HSE06@PBE run on tetragonal LaSi2TaO8 [I-4m2], neutral Si vacancy defect (site 1 of 2), 36-site supercell finished: theoretical max. energy gap near EF = 3.931 eV, theoretical HOMO-LUMO energy gap ΔEHL = 3.931 eV
MACE-MPA-0 (machine-learned potential) run on monoclinic IrPd2Ni5Si8 [Pm] finished: bulk modulus B0 = 161 GPa
LDA run on rhombohedral Ba2N (dibarium nitride) [R-3m], (11-20)-oriented surface, 5.9 Å thick layer finished: E_surf = 0.7 J/m2
PBEsol run on monoclinic ZrHf3N4 [C2/m] finished: mean atomic volume = 11 A^3/atom
PW91 run on cubic elpasolite Rb2KCrF6(110) slab, 12.7 Å thick layer finished: ionization potential = 4.0 eV
PET-MAD-S 1.6 (machine-learned potential) run on wurtzite HgTe [P63mc], (10-10) surface, 12.0 Å film finished: E_surf = 0.2 J/m2
PET-MAD-S 1.6 (machine-learned potential) run on hexagonal Zr3NbB8 [P6/mmm] finished: bulk modulus B0 = 192 GPa
PBE run on wurtzite AlN [P63mc], (11-20) surface, 9.4 Å film finished: electron affinity χ = 2.7 eV [experimental value: AlN (P63mc): electron affinity = 1.9 eV]
PBE run on trigonal InGaAlP3(11-20) slab [P3m1], 6.0 Å thick layer finished: theoretical band gap = 0.7 eV
PBE+D3(BJ) run on In2SeS [R3m], sheet, 1 layer finished: E_f = -0.5 eV atom⁻¹
PBE run on trigonal In3PSb2 [P3m1] finished: mean density of states in a window of roughly ±0.4 eV centred on EF = 0.076 states/eV per atom
PET-OMAD-S (machine-learned potential) run on hcp rhenium [P63/mmc], neutral vacancy, 48-atom host supercell, chemical potentials taken from the elemental phases finished: formation energy = 3.4 eV
r2SCAN run on ZrO2 [P42/nmc], (100) surface, 5.4 Å film finished: ionization potential = 5.0 eV
vdW-DF run on trigonal SnGe2SeTe2(010) slab [P3m1], 4.2 Å thick layer (remark: doubtful: it includes the strain energy of another functional's geometry) finished: E_surf = 0.2 J/m2
PBEsol run on orthorhombic PdSeS(100) slab [Pca21], 11.7 Å thick layer finished: WF = 4.7 eV
LDA run on TaP [P-6m2] finished: mean density of states in a window of roughly ±0.2 eV centred on EF = 0.161 states/eV per atom
r²SCAN+rVV10 run on monoclinic W2Mo2Se7Te [Cm], neutral Mo-on-Se antisite defect (site 1 of 7), 24-site supercell finished: net spin magnetization integrated over the cell = 2 μB, max. atomic spin moment ms = 1.701 μB
r2SCAN run on Ge (germanium) finished: lattice parameter a = 5.674 Å, mass density = 5.282 g/cm3, average nearest-neighbor distance = 2.457 Å, closest contact distance among atoms other than hydrogen = 2.457 Å [experimental value: a = 5.658 Å (diamond, table headed low temperature), density = 5.36 g/cm³ (298 K)]
r2SCAN run on rhombohedral BiAlO3 [R3c] finished: theoretical band gap = 3.5 eV
PBE run on trigonal AlGa5N6(10-10) slab [P31m], 9.6 Å thick layer finished: average nearest-neighbor distance = 1.901 Å, geometric slab thickness excluding atomic radii = 8.084 Å, shortest interatomic distance d_min = 1.848 Å
LDA run on monoclinic RuCoSi2 [P21] (remark: doubtful: it includes the strain energy of another functional's geometry) finished: E_f = -0.6 eV atom⁻¹
LDA run on trigonal Ga3PAsSb(11-20) slab [P3m1], 6.2 Å thick layer finished: ionization potential = 5.1 eV
GFN1-xTB (tight binding) run on monoclinic Ga6P3SbAs2 [Pm] finished: mean atomic volume = 24 A^3/atom
r²SCAN+rVV10 run on Pb3C2Ge [P3m1], B substituting for C (site 2 of 2), 12.5% B finished: mean density of states in a window of roughly ±0.4 eV centred on EF = 0.177 states/eV per atom
PBE run on Pt2Mo-type VNi2(100) slab [Immm], 5.1 Å thick layer finished: mean density of states in a window of roughly ±0.2 eV centred on EF = 1.599 states/eV per atom
PBE run on monoclinic ZnSiO3 (zinc metasilicate) [C2/m], (100)-oriented surface, 5.9 Å thick layer finished: average nearest-neighbor distance = 1.729 Å, geometric slab thickness excluding atomic radii = 5.921 Å, shortest interatomic distance d_min = 1.646 Å
PBEsol run on hexagonal zinc(II) selenide(11-20) slab, 7.9 Å thick layer finished: ionization potential = 5.9 eV [experimental value: ZnSe (F-43m): ionisation energy = 6.7 eV (approximate value)]
r2SCAN run on rhombohedral Bi2FeRuO6 [R3] (remark: doubtful: it includes the strain energy of another functional's geometry) finished: formation energy referenced to the R3c phases of BiRuO3 and BiFeO3 = -4.332 meV atom⁻¹
r²SCAN+D3(BJ) run on trigonal Ga8Se5S3 [P3m1], neutral interstitial Ga, 48-site supercell finished: maximum displacement of a host atom from its unrelaxed position = 0.290 Å
PBE run on CuInTe2 [C2/m], (010) surface, 6.2 Å film finished: E_surf = 0.3 J/m2
SevenNet-l3i5 (machine-learned potential) run on orthorhombic Au2O3 (auric oxide) [Fdd2] finished: mean atomic volume = 14 A^3/atom [experimental value: volume = 12.95 Å³/atom (diffraction)]
PBE run on cubic LuNi4Sn [F-43m], neutral Lu vacancy defect, 24-atom host supercell, chemical potentials taken from the elemental phases (remark: doubtful) finished: formation energy = 2.4 eV